At the LDA level, HfSnO₄ (No. 65) (-2.25% equibiaxial strain in (100)) shows a theoretical electronic band gap of 2.47 eV.
According to DD-r2SCANH, Mg₂SiS₄ (No. 121) has a theoretical electronic band gap of 5.75 eV.
At the evGW0@r2SCAN level, Rb3NbSeTe3 (R3m) (+2.4% biaxial strain in the (0001) plane, other dimensions held) shows a theoretical electronic band gap of 3.02 eV.
At the HSE level, Ir₅Ru (No. 123) shows a theoretical electronic band gap of 0.00 eV.
According to HSE, ordered In₀.₆Ga₀.₄As (No. 160) (+3% equibiaxial strain in (0001)) has a theoretical electronic band gap of 0.28 eV.
At the HSE level, Sc₄BiAs₂Te (No. 65) shows a theoretical electronic band gap of 0.00 eV.
According to HSE, CsKLi₄AsP (No. 25) has a theoretical electronic band gap of 1.32 eV.
At the LDA level, HfZrSnC (No. 164) shows a theoretical electronic band gap of 0.00 eV.
According to HISS, Sc₂Co₄BCSi₂ (No. 38) has a theoretical electronic band gap of 0.00 eV.
According to HSE, SrPbCdO₂Br₂ (No. 8) (using the BaPbCdO₂Br₂ cell parameters) has a theoretical electronic band gap of 3.92 eV.
At the TPSSh level, Na₂LiTaS₄ (No. 111) (ε = +2% along [100], all other strain components zero) shows a theoretical electronic band gap of 4.03 eV.
According to rVV10, 3R-silver gallium oxide (-2% equibiaxial strain in (0001)) has a theoretical electronic band gap of 0.65 eV. In experiments on unstrained AgGaO2 (R-3m), the optical gap is 2.38 eV (optical onset).
At the HISS level, Co3NiSi8 (Pm-3m) (+4.5% biaxial strain in the (110) plane) shows a theoretical electronic band gap of 0.00 eV.
According to optB88-vdW, Nb₄GaC₂P (No. 187) has a theoretical electronic band gap of 0.00 eV.
According to SCAN, B3 zinc oxide has a theoretical electronic band gap of 1.08 eV. As measured, ZnO (F-43m) has a band gap of 3.27 eV (zinc blende).
According to HSE, Y₂TiNbSi₂ (No. 115) has a theoretical electronic band gap of 0.00 eV.